{"formula": "ordered Hf0.25Zr0.75 (0001)", "sg": "P63/mmc", "case": "5.1 Å thick layer", "xc": "DFT (PBEsol)", "work function [eV]": 4.16}
{"formula": "Ge2N4Sn (010)", "sg": "P21/m", "case": "6.4 Å thick layer", "xc": "r2SCAN meta-GGA", "ionization potential [eV]": 6.21}
{"formula": "Ge2HfPt (100)", "sg": "Pmn21", "case": "7.7 Å thick layer", "xc": "rev-vdW-DF2", "work function [eV]": 4.59}
{"formula": "CaF2HfO2", "sg": "R3m", "xc": "SevenNet-0 (machine-learned potential)", "volume [Å³/atom]": 12.5}
{"formula": "VCo2NiSi2", "sg": "Pmn21", "case": "(100) surface, 7.3 Å film", "xc": "rVV10", "remark": "doubtful: it includes the strain energy of another functional's geometry", "surface energy [J/m2]": 2.38}
{"formula": "NiPtSi2", "sg": "P4mm", "case": "V_Pt^× defect, 32 atoms per supercell", "xc": "DFT (PBEsol)", "mean outward shift of the defect site's first shell of neighbours [Å]": -0.072, "largest shift of a host atom [Å]": 0.120}
{"formula": "HgP4", "sg": "P21/c", "case": "S_P defect (next to 2 P), substituted fraction x = 1/24", "xc": "DFT (PBEsol)", "remark": "doubtful: it relaxed to a cell whose proportions differ from the given one's by over 8%", "calculated widest gap near the Fermi level [eV]": 0.460, "calculated gap between filled and empty levels [eV]": 0.000}
{"formula": "AlIn3P4", "sg": "P-43m", "case": "neutral P vacancy, 32-atom cell, from the pure elements", "xc": "DFT (PBEsol)", "formation energy [eV]": 2.94}
{"formula": "ordered Ge0.5Sn2.5N4", "sg": "Pm", "xc": "GLLB-SC", "electron effective mass [m_e]": 0.15}
{"formula": "ordered InAs0.5Sb0.5 (11-20)", "sg": "P3m1", "case": "4.4 Å thick layer", "observed": "InAs0.5Sb0.5 (alloy, zinc blende, F-43m): band gap = 0.11 eV (film, 5 K, magneto-infrared transmission)", "xc": "DFT (PBEsol)", "calculated smallest direct gap [eV]": 1.502}
{"formula": "LuYNi2In", "sg": "Amm2", "xc": "MACE-MPA-0 (machine-learned potential)", "remark": "without LO-TO splitting", "highest zone-center phonon [cm-1]": 200}
{"formula": "weberite-type La3O7Ta", "sg": "Cmcm", "observed": "band gap = 4.6 eV (orthorhombic weberite)", "xc": "r2SCAN meta-GGA", "calculated band gap [eV]": 3.94}
{"formula": "In3Ga2P3As2", "sg": "Imm2", "case": "(010) surface, 4.0 Å film", "xc": "DFT-LDA", "mean distance to the nearest neighbour [Å]": 2.393, "distance between the film's outermost nuclei [Å]": 3.277, "shortest distance between two atoms [Å]": 2.265}
{"formula": "ordered Ga0.4Al0.6P", "sg": "Imm2", "case": "P_Ga^× defect, 30-atom supercell, referenced to the pure elements", "xc": "DFT (PBEsol)", "formation energy [eV]": 2.54}
{"formula": "Ir3Rh (100)", "sg": "I4/mmm", "case": "3.8 Å thick layer", "xc": "DFT (PBE)", "remark": "doubtful: it includes the strain energy of another functional's geometry", "surface energy [J/m2]": 2.72}
{"formula": "LiGaAsI", "sg": "R3m", "case": "(11-20) surface, 12.4 Å film", "xc": "PBE+D3", "remark": "doubtful: it includes the strain energy of another functional's geometry", "surface energy [J/m2]": 0.48}